GGA-PBEsol run on GeO₈Ti₃ (Pm), uniaxially strained by -1% along [010] (remark: doubtful) finished: directionally averaged hole effective mass (harmonic mean) = 6.212 mₑ
GGA-PBEsol run on calcite-type aluminum orthoborate finished: ρ = 3.587 g/cm3, average nearest-neighbor distance ⟨dNN⟩ = 1.492 Å, lattice parameter a = 4.477 Å, unit-cell edge length c = 13.72 Å, avg. NN distance at the Al site (6 neighbors) = 1.926 Å; vs measured: a = 4.464, c = 13.745 Å (diffraction)
r²SCAN run on Cd₄S₂SeTe (Pmmm) (remark: doubtful) finished: electronic density of states near the Fermi level (within about 0.2 eV) = 0.084 states/eV per atom
PBE+U run on BaLuMn₂O₆ (Cmmm) finished: maximum spin magnetic moment on a single atom = 3.640 Bohr magnetons